Calculated properties

| formula | symmetry | case | functional | remark | result | experiment |
|---|---|---|---|---|---|---|
| PuGa | R-3m | - | DFT-HSE06 | not the ground state | magnetization M 2.39 Bohr magnetons per atom | - |
| Hf$_{2}$Ga$_{3}$ | Cmcm, orthorhombic | -0.75% uniaxial strain along [010] | DFT-PBEsol | - | longest Hf bond length in the first coordination shell 3.079 Å; average lateral strain 0.241 % | - |
| FeCoPtNi | Pmmm | +1% biaxial strain in the (001) plane | DFT-PBEsol | - | V/N 12.0 Å^3/atom | - |
| Co$_{5}$RuAl$_{6}$ | Cmmm, orthorhombic | - | DFT-r2SCAN | - | E$_{f}$ -0.59 eV atom⁻¹ | - |
| ordered Sc$_{0.25}$In$_{0.25}$Al$_{0.5}$N | Cmmm, orthorhombic | at 3 GPa | DFT-PBEsol | - | V/N 10.2 Å^3/atom | - |
| Pb$_{4}$ZnSe$_{3}$Te$_{2}$ | R$\bar{3}$m, rhombohedral | - | r2SCAN+rVV10 | - | E$_{f}$ -0.51 eV atom⁻¹ | - |
| Nb$_{4}$Ta$_{3}$Mo$_{2}$ | P$\bar{3}$m1, trigonal | on the lattice of Nb4W3Mo2 | DFT-r2SCAN | - | average nearest-neighbor distance 2.772 Å; mean distance between the Ta site and its first-shell neighbors 2.931 Å | - |
| B2 RuAl | - | +4.5% shear strain between [001] and [110] | PBEsol+DMFT | - | calculated band-gap energy 0.00 eV | unstrained RuAl (Pm-3m): band gap 0 eV (metallic, no gap) |